MEAM (force field) gives NiPd (P4/nmm) (2 + 2 superlattice) a bulk modulus B0 of 188 GPa.
SevenNet-0 (machine-learned potential) predicts that Ta2NbN3 (P-6, #174) has a bulk modulus B0 of 292 GPa.
EAM (force field) gives Fe2CuNi (P4/mmm, #123) a bulk modulus B0 of 132 GPa.
PET-MAD-S 1.6 (machine-learned potential) predicts that PdAuCu2Sn4 (Pmm2, #25) (2/2 superlattice) has a bulk modulus B0 of 85 GPa.
PET-OMAD-S (machine-learned potential) predicts that Ba4BiSb (P4/mmm, #123) (2/2 superlattice) has a bulk modulus B0 of 23 GPa.
PET-OMat-S (machine-learned potential) predicts that Pb2FeSe2Te (P3m1) has a bulk modulus B0 of 48 GPa.
PET-OMat-S (machine-learned potential) predicts that In4AlGaSb6 (P3m1, #156) (1/1 superlattice) has a bulk modulus B0 of 38 GPa.
MACE-MPA-0 (machine-learned potential) predicts that CuGaO2 (P3m1) has a bulk modulus B0 of 39 GPa. Measurements on CuGaO2 (delafossite, R-3m) find a bulk modulus of 202 GPa (powder).